Computed values

| formula | symmetry | system | theory | remark | volume per atom [Å³/atom] | observed |
|---|---|---|---|---|---|---|
| Zn2BiNbN4 | No. 6 | +1.5% biaxial strain in the (010) plane | PBEsol | - | 13.4 | - |
| Pb6SeTe5 | P-3m1 | -2% uniaxial strain along [11-20] | SevenNet-l3i5 (machine-learned potential) | - | 34.2 | - |
| ZnSe | P63/mmc | - | PBEsol | - | 18.5 | ZnSe (F-43m): volume = 22.76 Å³/atom (diffraction) |
| In4Ga3AlN8 | No. 6 | +1% biaxial strain in the (001) plane | PBE | - | 13.8 | - |
| Cr3GaB4 | No. 47 | +1.2% biaxial strain in the (001) plane | revTPSS | - | 8.7 | - |
| HfSiC2 | No. 160 | +1.5% uniaxial strain along [1-100] | PBE | - | 13.4 | - |
| GeSiO4 | I-4 | +1.5% biaxial strain in the (001) plane | rigid-ion Morse (force field) | doubtful | 19.0 | - |
| filled skutterudite CaOs4Sb12 | Im-3 | - | MACE-MPA-0 (machine-learned potential) | - | 24.3 | - |
| CsRbPdHgI6 | No. 131 | - | MACE-MPA-0 (machine-learned potential) | - | 45.6 | - |
| 3C-SiC | - | at 10 GPa | LAK | - | 10.0 | SiC (F-43m) at ambient pressure: volume = 10.35 Å³/atom (diffraction) |
| W2MoReS8 | No. 156 | - | rVV10 | - | 18.5 | - |
| Ti12BCSi4 | P-62m | -1.6% biaxial strain in the (0001) plane | SevenNet-l3i5 (machine-learned potential) | - | 14.3 | - |
| YCl | No. 216 | - | rev-vdW-DF2 | - | 29.4 | - |
| MnFe2CoNi8 | P4/mmm | - | MEAM (force field) | - | 11.2 | - |
| NiAsS | No. 71 | - | PET-OMat-S (machine-learned potential) | - | 18.4 | NiAsS (P213): volume = 15.34 Å³/atom (diffraction) |
| cubic perovskite PbHfO3 | - | - | PBE | - | 14.5 | PbHfO3 (Pbam): volume = 14.12 Å³/atom (diffraction) |
| Zr7P4O8 | P-1 | - | PBEsol | - | 15.8 | - |
| Ba3Pb2SnO9 | No. 65 | at 10 GPa | r2SCAN | - | 14.3 | - |
| LuGaYN3 | No. 44 | - | PET-OMAD-S (machine-learned potential) | - | 12.3 | - |
| CdZnSeTe | No. 156 | +3% biaxial strain in the (10-10) plane | PET-OMat-S (machine-learned potential) | - | 30.8 | - |
| Ta2VC3 | No. 139 | +1.5% biaxial strain in the (001) plane | LDA | - | 10.4 | - |
| Ni2NF | P-4m2 | - | LDA | - | 9.6 | - |
| Fe3Co3Mg2C2 | P4mm | +0.5% uniaxial strain along [110] | SevenNet-0 (machine-learned potential) | - | 10.9 | - |
| Mg5S4Te | No. 87 | - | LDA | - | 19.0 | - |